Calculations on Th$_2$IrGe$_2$ (space group C2/m, No. 12) with r2SCAN yield an atomic volume of 23.5 Å^3/atom.
With r2SCAN, we obtain for Al4Sb2O9 (space group P-3) a calculated band-gap energy of 3.56 eV.
With Boltzmann equation in r²SCAN, we obtain for rutile GeO$_2$ (space group P4$_2$/mnm, No. 136) (temperature: 300) an isotropic average of the lattice thermal conductivity tensor at 300 K (Boltzmann transport, r2SCAN meta-GGA) of 46.71 W/m-K. Experimentally, GeO2 (P42/mnm) has a thermal conductivity of 52.9 W/(m K) (film, 1100 nm, along c, 300 K, time-domain thermoreflectance).
With r2SCAN, we obtain for ZrO2 (space group Pnma) (remark: without LO-TO splitting) a highest optical phonon frequency at Γ of 710 cm⁻¹. As measured, ZrO2 (monoclinic, P21/c) has a highest zone-centre phonon of 757 cm⁻¹ (highest Raman-active mode, Raman spectroscopy).